PBEsol predicts that Ag5NiSn2 [R3m] has a density of states within about 0.2 eV of the Fermi level of 0.356 states/eV per atom.
PBEsol gives Al$_{2}$CoIr$_{2}$FeZr$_{2}$ [P$\bar{4}$m2] a volume of 14.6 Å³ per atom.
Experimentally, unstrained WC (P-6m2) has a volume of 10.38 Å³/atom (300 K, diffraction). r²SCAN+SOC predicts that hexagonal WC (+1.2% uniaxial deformation along [1$\bar{1}$00]) has a volume of 10.5 Å³ per atom.
r²SCAN predicts that HfNiGa [P-62m] (-1.5% biaxial strain in the (0001) plane) has a lattice constant a of 6.714 Å, a lattice constant c of 3.449 Å, a density of 11.36 g/cm³, a mean distance to the nearest neighbour of 2.538 Å, a shortest distance from Ni to its first shell of neighbours of 2.444 Å and a longest distance from Ni to its first shell of neighbours of 2.725 Å.
PBEsol predicts that Ga$_{2}$PdRh$_{2}$MnTi$_{2}$ [P$\bar{4}$m2] has a bulk modulus of 208 GPa.
HSE06+D3 predicts that In2Ga2SSe3 [Pm] (-3.6% biaxial strain in the (001) plane) has a calculated band gap of 2.27 eV.
HISS predicts that La$_{2}$Zr$_{2}$O$_{7}$ (lanthanum zirconium oxide) [Fd$\bar{3}$m] ((001) in-plane biaxial strain of -2%) (remark: doubtful) has a hole mass (harmonic mean over directions) of 0.816 m_e.
r²SCAN gives CoLiC$_{2}$O$_{6}$ [R$\bar{3}$] a mean electron mass of 3.60 electron masses.
Hartree-Fock gives Na$_{2}$CdBr$_{4}$ (sodium cadmium bromide) [Cmmm] a median energy of the optical transitions of 16.66 eV.
PBEsol predicts that intermetallic WMoCo$_{8}$Al$_{2}$ [P3m1] has a net moment of 0.15 μB per atom.
MACE-MPA-0 (machine-learned potential) predicts that HgCd$_{3}$SeS$_{3}$ [Imm2] has a shear modulus (Hill average) of 13.87 GPa, a Young's modulus (Hill average) of 37.90 GPa, a highest zone-centre vibration of the computed cell of 263.0 cm⁻¹, an energy relative to the Amm2 order of 2.984 meV/atom, a Poisson's ratio (Hill average) of 0.366 and a longitudinal speed of sound in a polycrystal of 3.488 km/s.
PBEsol gives a nanosheet of CdSn$_{5}$O$_{6}$ (cadmium tin oxide) (+0.8% in-plane biaxial strain) (remark: doubtful) an ionization potential of 4.85 eV.
WC predicts that Sr$_{3}$WO$_{6}$ (strontium tungsten oxide) [C2/m] has a mean electron mass of 0.93 electron masses.
r²SCAN gives VFe3 [Pm-3n] (remark: doubtful) an elastic constant C44 of 50.37 GPa, a largest spin moment on one atom of 2.650 μB, a Poisson's ratio (Hill average) of 0.280, a longitudinal speed of sound in a polycrystal of 5.901 km/s, a transverse speed of sound in a polycrystal of 3.264 km/s and an elastic Debye temperature of 469.3 K.
PBE gives Ca$_{2}$Co$_{6}$As$_{5}$ (calcium cobalt arsenide) [I4/mmm] an energy of formation of -0.49 eV per atom.
r²SCAN0 predicts that Ag$_{2}$BeGeO$_{4}$ [I$\bar{4}$] has a calculated smallest direct gap of 3.588 eV.
PBEsol+SOC gives cubic perovskite CuLaO$_{3}$ a density of states within about 0.2 eV of the Fermi level of 0.225 states/eV per atom.
vdW-DF-cx predicts that TiAl2 [I41/amd] (at 5 GPa) has a density of states within about 0.4 eV of the Fermi level of 0.440 states/eV per atom.
N12 gives Zn$_{2}$MnBa$_{2}$As$_{2}$O$_{2}$ [I4/mmm] (AFM, alternating (110) planes) a calculated band gap of 0.00 eV.
PET-OMat-S (machine-learned potential) predicts that SnGd$_{4}$PTe$_{2}$ [P2/m] (P2/m ordering, 46% unlike pairs) has a volume of 29.1 Å³ per atom.
PET-OMat-S (machine-learned potential) predicts that intermetallic TaMn$_{2}$Ga [P4/mmm] (remark: without LO-TO splitting) has a top optical phonon of 280 cm⁻¹.
HSE06 gives intermetallic TiNiAl$_{6}$ [C2] (-0.8% uniaxial deformation along [100]) a volume of 14.8 Å³ per atom.
SCAN predicts that La$_{2}$Sb (lanthanum antimonide) [I4/mmm] ((001) in-plane biaxial strain of +1.2%) has a density of states within about 0.2 eV of the Fermi level of 1.255 states/eV per atom.
LDA gives LiAgCrO$_{4}$ (lithium silver chromium oxide) [I$\bar{4}$] (+1.2% uniaxial deformation along [001]) a volume of 13.6 Å³ per atom.
HSE06 predicts that VGaF$_{3}$ (vanadium gallium fluoride) [Pm$\bar{3}$m] ((001) in-plane biaxial strain of -1%) has a largest spin moment on one atom of 2.404 μB, an energy relative to the unstrained cell of 1.588 meV/atom and a mean in-plane stress, positive in tension of -1.830 GPa.
Stillinger-Weber (force field) gives HgCd$_{3}$S$_{2}$Se$_{2}$ [R3m] ((11$\bar{2}$0) in-plane biaxial strain of +0.8%) a volume of 26.6 Å³ per atom.
HSE06 gives CaCdNb4O12 [C2/m] (-0.5% uniaxial strain along [010]) a longest distance from Nb to its first shell of neighbours of 1.988 Å and a mean transverse strain of 0.182 %.
PBEsol predicts that FeGa6Ge2 [P-62m] has a volume of 16.3 Å³ per atom.
r²SCAN+rVV10 predicts that C$_{4}$H$_{9}$PO$_{4}$Se [Pc] (at 4 GPa) has a volume of 8.8 Å³ per atom.
PBEsol predicts that intermetallic PdCo$_{2}$Pt$_{5}$Ni$_{2}$ [P2/m] (remark: without LO-TO splitting) has a top optical phonon of 256 cm⁻¹.
LDA predicts that NiPdZn10 [Imm2] (+0.75% uniaxial strain along [010]) has a calculated band gap of 0.00 eV.
optB88-vdW predicts that Zr$_{3}$HfS$_{6}$Se$_{2}$ [P3m1] (remark: doubtful: it includes the strain energy of another functional's geometry) has an energy of formation of -1.77 eV per atom.